Relaxed structures from a DFT study of interstitial Cu in Si2CN4 (Aea2)

They can include metastable forms and reference structures, such as a clean host or a free molecule. Learned potentials proposed many of the starting structures, and made any amorphous part.

A periodic cell (C12CuN48Si24, charge +1), relaxed in r2SCAN with forces of up to 0.13 eV/Å left:
85
Lattice="10.9346 0 0 5.4673 -6.963 -7.2743 5.4673 6.963 -7.2743" pbc="T T T"
C 10.872 0.043 -14.331
C 16.455 -0.035 -14.309
Cu 16.843 -1.375 -11.997
N 13.957 -1.165 -11.875
N 18.959 -1.245 -11.892
C 13.65 0.006 -11.907
C 19.101 -0.02 -11.928
N 13.368 1.176 -11.88
N 19.16 1.178 -11.91
N 16.333 -1.163 -9.853
Si 7.677 -4.139 -9.695
Si 13.133 -4.105 -9.731
Si 15.881 -2.825 -9.744
Si 10.389 -2.739 -9.719
Si 16.942 2.803 -9.678
Si 11.453 2.894 -9.715
Si 8.716 4.18 -9.701
Si 14.211 4.17 -9.732
C 16.429 0.015 -9.536
C 10.886 0.085 -9.472
N 10.742 -1.113 -9.443
N 11.017 1.284 -9.443
N 16.549 1.183 -9.276
N 11.624 -3.714 -8.989
N 17.095 -3.732 -8.956
N 8.883 -3.137 -8.967
N 14.368 -3.13 -8.986
N 7.534 3.154 -8.959
N 12.978 3.222 -8.975
N 15.728 3.813 -8.975
N 10.259 3.899 -8.953
N 11.117 -5.83 -7.253
Si 11.476 -4.155 -7.34
Si 5.982 -4.11 -7.282
Si 8.742 -2.818 -7.276
Si 14.179 -2.813 -7.294
Si 7.656 2.81 -7.277
Si 13.149 2.805 -7.317
Si 10.42 4.133 -7.262
Si 15.854 4.181 -7.292
N 5.567 -5.727 -7.059
C 13.657 -0.01 -7.082
N 13.582 1.192 -7.091
N 8.444 -1.184 -6.968
N 13.732 -1.212 -7.019
C 8.219 0.002 -6.998
N 7.995 1.187 -6.964
N 16.159 5.814 -6.991
N 10.881 5.734 -6.729
N 11.616 3.091 -6.555
N 8.887 3.79 -6.555
N 7.502 -3.769 -6.54
N 12.984 -3.835 -6.549
N 10.248 -3.264 -6.537
N 15.704 -3.12 -6.545
N 6.145 3.224 -6.541
N 14.339 3.792 -6.543
Si 13.175 -4.164 -4.863
Si 7.636 -4.132 -4.864
Si 10.428 -2.918 -4.862
Si 4.916 -2.748 -4.866
Si 11.477 2.69 -4.881
Si 5.971 2.882 -4.864
Si 8.726 4.149 -4.889
Si 14.156 4.129 -4.87
N 10.889 -1.314 -4.593
N 5.23 -1.111 -4.613
C 10.979 -0.114 -4.623
C 5.394 0.083 -4.615
N 11.072 1.091 -4.59
N 5.545 1.28 -4.555
N 10.265 3.732 -4.156
N 11.627 -3.933 -4.113
N 6.144 -3.699 -4.112
N 8.904 -3.226 -4.117
N 3.407 -3.146 -4.107
N 12.988 3.089 -4.121
N 7.5 3.226 -4.127
N 4.762 3.896 -4.133
N 8.391 -1.153 -2.256
C 8.222 0.042 -2.256
N 2.797 -1.182 -2.151
N 8.052 1.236 -2.201
C 2.681 0.018 -2.144
N 2.556 1.215 -2.064

A periodic cell (C12CuN48Si24, charge +3), relaxed in r2SCAN with forces of up to 0.11 eV/Å left:
85
Lattice="10.9346 0 0 5.4673 -6.963 -7.2743 5.4673 6.963 -7.2743" pbc="T T T"
C 16.431 0.029 -14.35
C 10.964 -0.002 -14.248
N 18.912 1.133 -11.988
C 19.069 -0.059 -11.919
C 13.697 0.12 -11.861
N 13.605 1.314 -11.893
N 19.209 -1.255 -11.808
N 13.806 -1.086 -11.76
Si 7.65 -4.221 -9.703
Si 13.129 -4.083 -9.717
Si 10.372 -2.828 -9.728
Si 15.875 -2.823 -9.689
Si 11.472 2.812 -9.719
Si 16.91 2.783 -9.686
Si 8.707 4.073 -9.701
Si 14.214 4.172 -9.683
N 10.735 -1.207 -9.461
C 10.951 -0.019 -9.496
C 16.368 -0.016 -9.455
N 11.174 1.166 -9.47
N 16.306 -1.221 -9.443
N 16.427 1.187 -9.409
N 11.617 -3.804 -8.986
N 17.062 -3.841 -8.963
N 8.863 -3.211 -8.977
N 14.343 -3.167 -8.954
N 12.978 3.221 -8.963
N 10.232 3.75 -8.963
N 15.732 3.826 -8.955
N 7.522 3.048 -8.94
Si 6 -4.147 -7.269
Si 11.454 -4.114 -7.291
Si 8.725 -2.792 -7.322
Si 14.197 -2.799 -7.272
Si 13.111 2.836 -7.294
Si 10.389 4.188 -7.316
Si 15.858 4.16 -7.272
N 8.416 -1.087 -7.167
Si 7.671 2.844 -7.247
C 13.665 0.024 -7.05
N 10.794 5.799 -7.071
N 11.149 -5.746 -7.025
N 13.928 -1.151 -7.036
N 13.397 1.2 -6.991
N 5.729 -5.781 -6.945
C 8.288 0.073 -6.936
N 5.274 5.776 -6.937
N 8.196 1.273 -6.604
N 8.856 3.907 -6.551
N 7.493 -3.673 -6.528
N 12.951 -3.728 -6.536
N 15.691 -3.212 -6.528
N 10.23 -3.142 -6.545
N 6.13 3.156 -6.546
N 11.595 3.213 -6.542
N 14.34 3.771 -6.529
Si 13.113 -4.186 -4.875
Si 7.676 -4.034 -4.858
Si 4.895 -2.837 -4.85
Si 10.43 -2.834 -4.862
Si 5.945 2.796 -4.885
Si 11.426 2.839 -4.883
Si 8.727 4.316 -4.89
Si 14.156 4.107 -4.847
N 10.931 -1.184 -4.651
C 10.885 0.003 -4.691
N 10.719 1.236 -4.68
N 5.187 -1.186 -4.61
C 5.452 -0.014 -4.614
N 5.749 1.159 -4.559
Cu 8.723 1.552 -4.61
N 7.528 3.212 -4.174
N 11.605 -3.824 -4.095
N 6.157 -3.747 -4.108
N 3.399 -3.251 -4.099
N 8.888 -3.032 -4.11
N 12.943 3.077 -4.122
N 4.752 3.75 -4.12
N 10.21 3.813 -4.114
N 8.212 1.234 -2.638
C 8.302 0.043 -2.316
C 2.684 -0.08 -2.186
N 2.552 1.122 -2.162
N 2.805 -1.279 -2.15
N 8.421 -1.118 -2.065

A periodic cell (C12CuN48Si24, charge -1), relaxed in r2SCAN with forces of up to 0.25 eV/Å left:
85
Lattice="10.9346 0 0 5.4673 -6.963 -7.2743 5.4673 6.963 -7.2743" pbc="T T T"
C 16.391 0.005 -14.32
C 11.139 0.076 -14.246
Cu 12.404 -0.69 -13.188
C 13.568 0.111 -12.058
N 19.327 -1.178 -11.865
C 19.151 0.014 -11.899
N 18.972 1.206 -11.868
N 13.808 -1.159 -11.78
N 13.86 1.252 -11.553
Si 7.656 -4.133 -9.716
Si 13.135 -4.133 -9.707
Si 10.393 -2.827 -9.698
Si 15.86 -2.805 -9.705
Si 11.476 2.802 -9.691
Si 16.933 2.817 -9.7
Si 8.737 4.143 -9.697
Si 14.202 4.172 -9.699
N 10.732 -1.191 -9.458
C 16.402 0.011 -9.461
N 16.195 -1.174 -9.449
C 10.92 -0.001 -9.438
N 16.636 1.19 -9.396
N 11.09 1.19 -9.347
N 17.103 -3.737 -8.963
N 7.521 3.171 -8.951
N 12.984 3.194 -8.952
N 10.256 3.791 -8.955
N 15.714 3.78 -8.963
N 11.622 -3.772 -8.948
N 8.886 -3.202 -8.946
N 14.353 -3.183 -8.943
N 16.171 -5.774 -7.393
Si 5.935 -4.228 -7.31
Si 11.455 -4.133 -7.275
Si 8.673 -2.898 -7.259
Si 14.211 -2.82 -7.269
Si 7.68 2.78 -7.276
Si 13.147 2.836 -7.281
Si 10.393 4.143 -7.276
Si 15.89 4.168 -7.286
C 13.684 0.011 -7.05
N 11.106 -5.767 -7.028
N 8.235 -1.27 -6.998
N 13.845 -1.184 -7.017
C 8.156 -0.065 -7.045
N 8.078 1.143 -7.039
N 13.519 1.206 -7.018
N 5.416 5.751 -6.998
N 10.747 5.775 -7.014
N 7.493 -3.945 -6.525
N 12.967 -3.766 -6.524
N 10.219 -3.186 -6.527
N 15.725 -3.174 -6.518
N 6.146 3.113 -6.547
N 11.624 3.185 -6.534
N 8.878 3.782 -6.522
N 14.362 3.803 -6.535
Si 13.133 -4.128 -4.852
Si 10.393 -2.802 -4.856
Si 5.993 2.792 -4.862
Si 11.455 2.841 -4.856
Si 14.208 4.153 -4.864
Si 7.738 -4.227 -4.807
Si 4.97 -2.864 -4.842
Si 8.71 4.207 -4.834
N 10.842 -1.185 -4.646
C 5.499 -0.04 -4.592
C 10.966 0.014 -4.643
N 5.618 1.162 -4.579
N 11.105 1.21 -4.592
N 5.375 -1.24 -4.542
N 6.166 -3.873 -4.104
N 11.614 -3.78 -4.101
N 3.428 -3.173 -4.1
N 8.862 -3.059 -4.118
N 7.501 3.172 -4.11
N 12.975 3.202 -4.116
N 4.78 3.773 -4.103
N 10.242 3.801 -4.106
N 2.892 -1.194 -2.153
C 2.715 -0.002 -2.213
C 8.203 0.014 -2.158
N 2.543 1.19 -2.228
N 7.977 1.194 -2.201
N 8.406 -1.172 -2.064

A periodic cell (C12CuN48Si24, charge -3), relaxed in r2SCAN with forces of up to 0.21 eV/Å left:
85
Lattice="10.9346 0 0 5.4673 -6.963 -7.2743 5.4673 6.963 -7.2743" pbc="T T T"
C 10.908 0.001 -14.353
C 16.191 0.039 -13.8
C 13.996 -0.011 -11.973
N 13.634 -1.239 -11.931
N 19.325 -1.18 -11.871
C 19.166 0.015 -11.908
Cu 15.958 0.13 -11.882
N 13.353 1.092 -11.896
N 19.037 1.213 -11.889
C 16.29 0.027 -9.954
Si 7.644 -4.128 -9.708
Si 13.142 -4.149 -9.71
Si 10.415 -2.833 -9.691
Si 15.873 -2.692 -9.71
Si 16.91 2.693 -9.69
Si 11.452 2.831 -9.698
Si 8.723 4.134 -9.695
Si 14.21 4.116 -9.723
C 10.916 0.004 -9.464
N 10.743 -1.19 -9.431
N 11.066 1.2 -9.418
N 16.221 -1.138 -9.308
N 16.592 1.138 -9.282
N 11.629 -3.791 -8.953
N 17.07 -3.778 -8.976
N 8.887 -3.188 -8.959
N 14.354 -3.191 -8.958
N 7.508 3.168 -8.963
N 12.979 3.173 -8.959
N 10.237 3.794 -8.955
N 15.722 3.788 -8.97
Si 11.46 -4.262 -7.266
Si 5.987 -4.135 -7.307
Si 8.725 -2.85 -7.273
Si 14.199 -2.812 -7.298
Si 7.661 2.788 -7.296
Si 13.123 2.826 -7.28
Si 15.875 4.133 -7.301
Si 10.398 4.239 -7.256
N 11.208 -5.857 -7.12
N 5.567 -5.763 -7.084
N 10.769 5.805 -7.055
N 8.335 -1.229 -6.999
N 13.807 -1.19 -6.99
C 8.165 -0.035 -7.037
C 13.678 0.007 -7.044
N 8.017 1.158 -6.989
N 13.519 1.203 -7.012
N 5.29 5.769 -7.035
N 7.501 -3.819 -6.538
N 12.983 -3.766 -6.536
N 10.245 -3.193 -6.543
N 15.708 -3.187 -6.524
N 6.152 3.183 -6.527
N 11.614 3.173 -6.543
N 8.883 3.722 -6.546
N 14.357 3.788 -6.536
Si 7.672 -4.258 -4.858
Si 13.13 -4.128 -4.871
Si 10.398 -2.857 -4.865
Si 4.942 -2.83 -4.854
Si 6.005 2.827 -4.854
Si 11.446 2.835 -4.867
Si 8.717 4.17 -4.883
Si 14.2 4.15 -4.861
N 5.321 -1.195 -4.61
N 10.718 -1.202 -4.594
C 5.452 0.004 -4.638
C 10.931 -0.014 -4.633
N 5.573 1.203 -4.604
N 11.147 1.174 -4.614
N 6.156 -3.789 -4.103
N 11.627 -3.792 -4.106
N 3.418 -3.165 -4.108
N 8.884 -3.228 -4.119
N 7.521 3.136 -4.118
N 12.976 3.191 -4.115
N 4.776 3.79 -4.102
N 10.232 3.774 -4.113
N 2.842 -1.195 -2.198
N 8.367 -1.213 -2.217
C 2.712 0.002 -2.218
C 8.211 -0.016 -2.234
N 2.556 1.199 -2.203
N 8.077 1.18 -2.216

A periodic cell (C12CuN48Si24, charge -2, atomic moments summing to 0.6 μB), relaxed in r2SCAN with forces of up to 0.21 eV/Å left:
85
Lattice="10.9346 0 0 5.4673 -6.963 -7.2743 5.4673 6.963 -7.2743" pbc="T T T"
C 10.913 0.001 -14.355
C 16.267 0.022 -13.844
N 13.638 -1.239 -11.911
N 19.317 -1.182 -11.867
C 13.958 -0.013 -11.924
C 19.156 0.012 -11.906
Cu 15.957 0.219 -11.875
N 13.368 1.107 -11.885
N 19.012 1.209 -11.884
C 16.286 0.021 -9.905
Si 13.146 -4.153 -9.707
Si 7.654 -4.133 -9.713
Si 10.41 -2.83 -9.697
Si 15.865 -2.734 -9.72
Si 16.916 2.737 -9.701
Si 11.454 2.825 -9.7
Si 8.721 4.136 -9.692
Si 14.199 4.118 -9.721
C 10.921 0 -9.464
N 10.755 -1.194 -9.431
N 16.21 -1.154 -9.364
N 11.069 1.197 -9.422
N 16.579 1.156 -9.341
N 11.628 -3.796 -8.961
N 17.079 -3.769 -8.976
N 8.886 -3.185 -8.961
N 14.353 -3.181 -8.958
N 7.508 3.158 -8.959
N 12.979 3.163 -8.957
N 10.24 3.796 -8.955
N 15.716 3.786 -8.972
Si 11.463 -4.228 -7.276
Si 5.988 -4.138 -7.306
Si 8.724 -2.852 -7.277
Si 14.198 -2.817 -7.291
Si 7.665 2.793 -7.286
Si 13.13 2.823 -7.28
Si 15.874 4.136 -7.299
Si 10.396 4.207 -7.259
N 5.572 -5.764 -7.083
N 11.199 -5.837 -7.099
C 13.681 0.005 -7.051
N 8.339 -1.229 -7.006
N 13.817 -1.192 -7.004
C 8.167 -0.035 -7.047
N 8.012 1.159 -7.01
N 13.525 1.2 -7.018
N 5.299 5.767 -7.036
N 10.752 5.789 -7.027
N 7.504 -3.826 -6.54
N 12.981 -3.775 -6.535
N 10.244 -3.199 -6.544
N 15.713 -3.18 -6.532
N 6.147 3.173 -6.536
N 11.617 3.168 -6.544
N 8.882 3.741 -6.537
N 14.356 3.794 -6.537
Si 7.671 -4.236 -4.858
Si 13.142 -4.125 -4.866
Si 4.945 -2.831 -4.858
Si 10.397 -2.849 -4.87
Si 5.995 2.819 -4.861
Si 11.449 2.826 -4.87
Si 14.199 4.147 -4.86
Si 8.706 4.157 -4.868
N 5.321 -1.201 -4.604
N 10.727 -1.204 -4.604
C 5.451 -0.002 -4.634
C 10.93 -0.014 -4.636
N 5.574 1.197 -4.602
N 11.136 1.174 -4.61
N 6.155 -3.798 -4.105
N 11.623 -3.799 -4.115
N 3.425 -3.164 -4.102
N 8.889 -3.222 -4.117
N 7.509 3.13 -4.113
N 12.972 3.186 -4.117
N 4.779 3.793 -4.107
N 10.236 3.78 -4.122
N 2.849 -1.198 -2.185
N 8.359 -1.214 -2.205
C 2.708 -0.001 -2.21
C 8.207 -0.017 -2.22
N 2.549 1.195 -2.193
N 8.071 1.179 -2.192

A periodic cell (C12CuN48Si24, charge +2, atomic moments summing to 0.9 μB), relaxed in r2SCAN with forces of up to 0.11 eV/Å left:
85
Lattice="10.9346 0 0 5.4673 -6.963 -7.2743 5.4673 6.963 -7.2743" pbc="T T T"
C 10.986 0.005 -14.36
C 16.407 0.023 -14.307
N 13.631 -1.206 -12.337
C 13.563 -0.011 -12.015
C 19.174 0.082 -11.875
N 19.06 1.283 -11.857
N 19.3 -1.119 -11.837
N 13.458 1.152 -11.779
Si 7.658 -4.152 -9.739
Si 13.153 -4.126 -9.686
Si 10.401 -2.81 -9.687
Si 15.882 -2.815 -9.705
Si 11.475 2.813 -9.687
Si 16.919 2.792 -9.725
Si 8.717 4.116 -9.664
Si 14.211 4.172 -9.703
N 16.316 -1.214 -9.452
C 16.407 -0.013 -9.483
N 16.489 1.189 -9.457
N 10.689 -1.177 -9.375
C 10.899 0.011 -9.404
N 11.104 1.2 -9.373
N 11.636 -3.764 -8.95
N 17.083 -3.829 -8.96
N 14.364 -3.132 -8.955
N 7.524 3.074 -8.965
N 12.99 3.21 -8.953
N 10.258 3.815 -8.964
N 15.733 3.792 -8.959
N 8.895 -3.272 -8.95
Si 5.961 -4.123 -7.272
Si 11.496 -4.117 -7.273
Si 8.718 -2.907 -7.279
Si 14.209 -2.741 -7.279
Si 7.661 2.666 -7.301
Si 13.174 2.878 -7.275
Si 15.911 4.13 -7.295
Si 10.443 4.171 -7.302
N 5.693 5.738 -7.077
N 5.474 -5.77 -7.037
N 11.203 -5.769 -7.013
N 8.251 -1.3 -7.017
N 13.885 -1.108 -7.033
C 8.177 -0.102 -7.009
C 13.737 0.087 -7.022
Cu 7.718 5.483 -7.05
N 10.633 5.813 -6.991
N 8.098 1.106 -6.933
N 13.601 1.285 -6.948
N 8.862 3.776 -6.591
N 7.507 -3.909 -6.527
N 12.989 -3.7 -6.522
N 10.232 -3.208 -6.525
N 15.719 -3.134 -6.514
N 6.175 3.135 -6.527
N 11.641 3.225 -6.535
N 14.383 3.908 -6.543
Si 13.147 -4.073 -4.852
Si 10.396 -2.798 -4.861
Si 11.479 2.843 -4.868
Si 8.729 4.109 -4.863
Si 7.646 -4.135 -4.824
Si 4.942 -2.772 -4.831
Si 5.988 2.831 -4.826
Si 14.213 4.229 -4.848
N 5.393 -1.172 -4.563
N 10.733 -1.157 -4.638
C 5.5 0.027 -4.571
C 10.908 0.036 -4.647
N 11.08 1.231 -4.594
N 5.609 1.227 -4.507
N 6.128 -3.802 -4.096
N 11.622 -3.755 -4.106
N 8.879 -3.18 -4.106
N 3.396 -3.051 -4.081
N 7.517 3.203 -4.094
N 12.994 3.217 -4.122
N 4.793 3.847 -4.106
N 10.243 3.834 -4.129
N 2.508 1.102 -2.313
C 8.25 0.028 -2.187
N 8.086 1.221 -2.178
N 8.43 -1.164 -2.127
C 2.634 -0.06 -2.091
N 2.724 -1.262 -1.761

A periodic cell (C12CuN48Si24, charge -5), relaxed in r2SCAN with forces of up to 0.19 eV/Å left:
85
Lattice="10.9346 0 0 5.4673 -6.963 -7.2743 5.4673 6.963 -7.2743" pbc="T T T"
C 16.282 0.104 -14.329
C 19.129 -0.057 -11.956
N 19.033 1.151 -11.993
N 19.233 -1.258 -11.871
N 13.797 -1.225 -11.888
C 13.646 -0.029 -11.869
N 13.485 1.171 -11.791
Si 7.652 -4.191 -9.732
Si 10.417 -2.836 -9.699
Si 16.945 2.679 -9.673
Si 11.478 2.876 -9.693
Si 8.727 4.179 -9.734
Si 14.242 4.271 -9.683
Si 13.28 -4.234 -9.596
Si 16.002 -2.653 -9.629
N 10.808 -1.173 -9.489
C 10.947 0.027 -9.485
N 11.091 1.228 -9.443
N 16.811 1.106 -9.244
N 16.586 -1.191 -9.121
N 17.12 -3.822 -8.96
N 8.89 -3.174 -9
N 14.384 -2.995 -8.957
N 7.507 3.29 -8.98
N 12.984 3.258 -8.976
N 15.708 3.652 -8.984
N 10.241 3.841 -8.969
N 11.664 -3.776 -8.947
C 17.148 -0.064 -8.769
C 7.458 -0.079 -7.649
Si 15.851 4.25 -7.354
N 16.025 -5.724 -7.324
Si 5.871 -4.285 -7.332
Si 11.427 -4.05 -7.269
Si 8.551 -2.759 -7.331
Si 14.225 -2.732 -7.276
N 7.958 -1.217 -7.275
Si 7.619 2.776 -7.334
Si 13.087 2.93 -7.287
Si 10.37 4.204 -7.271
N 16.031 5.893 -7.267
N 7.962 1.101 -7.18
N 13.298 1.236 -7.085
N 10.493 5.906 -7.115
C 13.602 0.072 -7.023
N 11.106 -5.693 -6.934
N 13.886 -1.099 -6.897
N 10.157 -3.099 -6.553
N 7.456 -3.905 -6.544
N 12.948 -3.669 -6.521
N 15.722 -3.14 -6.523
N 6.167 3.304 -6.52
N 11.667 3.429 -6.525
N 14.397 3.72 -6.52
N 8.864 3.758 -6.523
Cu 9.629 1.32 -6.095
Si 7.662 -4.154 -4.86
Si 13.114 -4.173 -4.879
Si 4.929 -2.815 -4.868
Si 11.242 2.49 -4.855
Si 6.03 2.858 -4.866
Si 14.143 4.043 -4.859
Si 10.394 -2.823 -4.841
Si 8.772 4.083 -4.803
N 5.609 1.203 -4.715
C 5.458 0.009 -4.644
N 10.911 -1.265 -4.52
N 5.274 -1.181 -4.526
N 12.956 3.015 -4.159
N 11.582 -3.921 -4.126
N 6.139 -3.779 -4.106
N 3.41 -3.208 -4.12
N 8.857 -3.141 -4.113
N 4.77 3.767 -4.097
C 11.163 -0.184 -3.992
N 7.538 3.122 -4.045
N 10.288 3.824 -4.032
N 11.401 0.933 -3.608
N 2.922 -1.136 -2.333
C 2.843 0.054 -2.177
N 8.521 -1.091 -2.071
N 2.813 1.243 -1.977
N 8.273 1.217 -1.885
C 8.863 0.077 -1.567
C 10.101 0.078 -0.447

A periodic cell (C12CuN48Si24, charge -4, atomic moments summing to 0.5 μB), relaxed in r2SCAN with forces of up to 0.22 eV/Å left:
85
Lattice="10.9346 0 0 5.4673 -6.963 -7.2743 5.4673 6.963 -7.2743" pbc="T T T"
C 16.358 0.022 -14.291
N 13.746 -1.224 -11.911
C 13.62 -0.026 -11.878
C 19.195 0.004 -11.923
N 19.068 1.204 -11.941
N 19.337 -1.19 -11.848
N 13.484 1.174 -11.787
N 15.748 -3.076 -11.309
Si 7.653 -4.111 -9.72
Si 10.437 -2.847 -9.674
Si 16.932 2.676 -9.664
Si 11.474 2.85 -9.687
Si 8.728 4.188 -9.708
Si 14.225 4.259 -9.671
Si 13.275 -4.251 -9.596
Si 15.976 -2.623 -9.602
C 10.969 0.004 -9.457
N 10.848 -1.198 -9.448
N 11.102 1.205 -9.418
N 16.816 1.107 -9.228
N 16.564 -1.183 -9.08
N 17.087 -3.83 -8.982
N 8.905 -3.172 -8.97
N 14.368 -3.003 -8.954
N 7.49 3.304 -8.977
N 15.686 3.634 -8.97
N 11.66 -3.822 -8.939
N 12.964 3.257 -8.945
N 10.237 3.801 -8.949
C 17.14 -0.059 -8.743
C 7.44 -0.083 -7.631
Si 15.835 4.258 -7.351
N 16.021 -5.728 -7.348
Si 5.862 -4.291 -7.333
Si 11.421 -4.101 -7.265
Si 8.552 -2.756 -7.308
Si 14.21 -2.77 -7.268
N 7.966 -1.209 -7.253
Si 7.579 2.785 -7.337
Si 13.121 2.874 -7.276
Si 10.367 4.137 -7.26
N 16.038 5.894 -7.273
N 7.897 1.109 -7.154
N 13.439 1.215 -7.09
N 11.084 -5.75 -6.954
C 13.662 0.035 -7.012
N 10.682 5.795 -7.013
N 13.866 -1.146 -6.865
N 7.445 -3.905 -6.546
N 12.934 -3.701 -6.513
N 15.708 -3.163 -6.515
N 10.152 -3.143 -6.541
N 11.614 3.212 -6.512
N 6.144 3.315 -6.508
N 8.85 3.75 -6.522
N 14.361 3.764 -6.51
Cu 9.359 1.369 -5.896
Si 7.643 -4.156 -4.859
Si 13.118 -4.142 -4.857
Si 4.928 -2.808 -4.863
Si 6.026 2.857 -4.855
Si 10.378 -2.879 -4.838
Si 11.339 2.708 -4.823
Si 8.745 4.099 -4.807
Si 14.19 4.119 -4.847
N 5.593 1.212 -4.695
C 5.467 0.014 -4.643
N 10.926 -1.306 -4.525
N 5.308 -1.18 -4.544
C 11.194 -0.134 -4.389
N 11.469 1.039 -4.252
N 11.576 -3.931 -4.116
N 6.125 -3.788 -4.095
N 3.401 -3.155 -4.106
N 8.842 -3.146 -4.106
N 12.944 3.188 -4.124
N 4.783 3.775 -4.075
N 7.54 3.12 -4.039
N 2.99 -1.124 -2.232
C 2.826 0.068 -2.203
N 8.51 -1.105 -2.067
N 2.705 1.261 -2.124
N 8.292 1.205 -1.91
C 8.864 0.062 -1.573
C 10.1 0.072 -0.46

A periodic cell (C12CuN48Si24, charge +2, atomic moments summing to 0.9 μB), relaxed in r2SCAN with forces of up to 0.10 eV/Å left:
85
Lattice="10.9346 0 0 5.4673 -6.963 -7.2743 5.4673 6.963 -7.2743" pbc="T T T"
C 16.455 -0.173 -14.311
C 10.869 0.095 -14.27
N 13.879 -1.154 -11.976
C 13.698 0.04 -12.004
N 13.519 1.236 -11.985
N 19.163 -1.221 -11.825
C 19.089 -0.018 -11.828
N 19.011 1.184 -11.753
Si 11.479 2.802 -9.76
Si 7.647 -4.181 -9.679
Si 13.148 -4.174 -9.736
Si 10.418 -2.877 -9.674
Si 15.847 -2.804 -9.71
N 11.166 1.09 -9.665
Si 16.904 2.819 -9.675
Si 8.731 4.122 -9.687
Si 14.183 4.147 -9.699
C 11.033 -0.072 -9.451
N 16.181 -1.174 -9.44
C 16.331 0.022 -9.45
N 16.465 1.22 -9.386
N 10.932 -1.269 -9.113
N 11.612 -3.906 -8.964
N 17.065 -3.765 -8.955
N 8.874 -3.176 -8.966
N 14.325 -3.172 -8.961
N 12.986 3.112 -8.966
N 10.235 3.65 -8.951
N 15.709 3.848 -8.955
N 7.498 3.159 -8.95
Si 11.476 -4.338 -7.3
Si 5.938 -4.06 -7.273
Si 8.747 -2.828 -7.3
Si 14.101 -2.849 -7.293
Si 7.625 2.819 -7.276
Si 13.172 2.793 -7.279
Si 10.422 3.999 -7.278
Si 15.849 4.224 -7.275
Cu 11.149 -1.282 -7.102
N 13.284 -1.272 -7.099
N 8.88 -1.103 -7.056
C 13.52 -0.05 -7.099
C 8.349 0.014 -7.063
N 11.093 -5.934 -7.01
N 7.906 1.123 -7.021
N 13.638 1.136 -7.047
N 10.888 5.592 -6.998
N 16.155 5.864 -7.007
N 5.576 -5.673 -6.921
N 10.26 -3.309 -6.563
N 12.967 -3.903 -6.526
N 7.458 -3.63 -6.535
N 15.65 -3.039 -6.55
N 11.624 2.988 -6.524
N 6.139 3.246 -6.531
N 8.904 3.691 -6.527
N 14.342 3.79 -6.515
N 10.959 -1.24 -5.067
Si 7.656 -4.096 -4.886
Si 10.419 -2.909 -4.874
Si 4.9 -2.74 -4.852
Si 5.979 2.883 -4.858
Si 8.736 4.156 -4.875
Si 13.148 -4.181 -4.826
Si 11.474 2.783 -4.816
Si 14.172 4.152 -4.831
C 11.018 -0.051 -4.718
N 5.271 -1.122 -4.562
C 5.414 0.076 -4.6
N 5.549 1.274 -4.585
N 11.102 1.114 -4.48
N 11.622 -3.805 -4.083
N 6.142 -3.736 -4.135
N 3.396 -3.145 -4.105
N 8.896 -3.135 -4.12
N 12.997 3.109 -4.094
N 7.497 3.222 -4.112
N 10.245 3.762 -4.112
N 4.788 3.888 -4.088
N 8.248 -1.224 -2.156
C 8.188 -0.02 -2.226
N 8.133 1.183 -2.246
N 2.972 -1.209 -2.081
C 2.755 -0.022 -2.11
N 2.538 1.167 -2.077

A periodic cell (C12CuN48Si24, charge +1), relaxed in r2SCAN with forces of up to 0.13 eV/Å left:
85
Lattice="10.9346 0 0 5.4673 -6.963 -7.2743 5.4673 6.963 -7.2743" pbc="T T T"
C 16.393 -0.117 -14.306
C 10.875 0.026 -14.316
N 13.828 -1.209 -11.897
C 13.647 -0.017 -11.927
N 13.459 1.174 -11.897
N 19.199 -1.248 -11.846
C 19.105 -0.047 -11.844
N 19.007 1.152 -11.767
Si 7.655 -4.185 -9.696
Si 13.132 -4.215 -9.729
Si 10.405 -2.875 -9.693
Si 15.844 -2.834 -9.7
Si 11.461 2.776 -9.745
Si 16.925 2.791 -9.696
Si 8.728 4.115 -9.706
Si 14.178 4.087 -9.714
N 11.069 1.111 -9.63
C 10.953 -0.066 -9.465
N 16.136 -1.2 -9.396
C 16.352 -0.014 -9.44
N 16.552 1.173 -9.41
N 10.858 -1.266 -9.196
N 11.602 -3.901 -8.966
N 17.077 -3.789 -8.96
N 8.88 -3.2 -8.962
N 14.326 -3.231 -8.961
N 12.978 3.075 -8.965
N 7.503 3.162 -8.955
N 10.239 3.692 -8.962
N 15.699 3.771 -8.966
Si 11.46 -4.297 -7.289
Si 5.969 -4.132 -7.285
Si 14.151 -2.901 -7.286
Si 8.719 -2.832 -7.294
Si 7.652 2.812 -7.281
Si 13.156 2.757 -7.28
Si 10.416 4.038 -7.287
Si 15.851 4.157 -7.291
Cu 11.433 -1.52 -7.229
C 13.578 -0.082 -7.06
N 10.969 -5.87 -6.982
N 5.576 -5.743 -6.975
N 13.456 -1.313 -7.024
N 8.471 -1.19 -6.997
C 8.202 -0.01 -7.039
N 13.616 1.115 -7.039
N 7.961 1.167 -7.021
N 10.876 5.645 -7.017
N 16.162 5.798 -7.049
N 10.283 -3.199 -6.567
N 12.986 -3.944 -6.538
N 7.497 -3.776 -6.546
N 15.69 -3.124 -6.546
N 11.621 3.039 -6.535
N 6.149 3.215 -6.534
N 8.897 3.742 -6.531
N 14.344 3.752 -6.527
Si 7.652 -4.159 -4.878
Si 10.41 -2.881 -4.851
Si 4.915 -2.794 -4.86
Si 5.989 2.837 -4.865
Si 8.736 4.125 -4.862
Si 13.14 -4.211 -4.834
Si 11.455 2.766 -4.835
Si 14.178 4.112 -4.846
N 10.84 -1.242 -4.725
N 5.244 -1.164 -4.594
C 5.413 0.03 -4.629
C 10.934 -0.04 -4.614
N 5.567 1.224 -4.608
N 11.045 1.152 -4.496
N 6.149 -3.764 -4.126
N 11.612 -3.845 -4.107
N 3.406 -3.193 -4.117
N 8.891 -3.217 -4.121
N 12.985 3.101 -4.109
N 7.51 3.16 -4.115
N 4.787 3.83 -4.105
N 10.255 3.777 -4.109
N 8.268 -1.271 -2.177
C 8.167 -0.07 -2.223
C 2.749 -0.027 -2.154
N 8.061 1.13 -2.211
N 2.964 -1.213 -2.141
N 2.537 1.16 -2.101
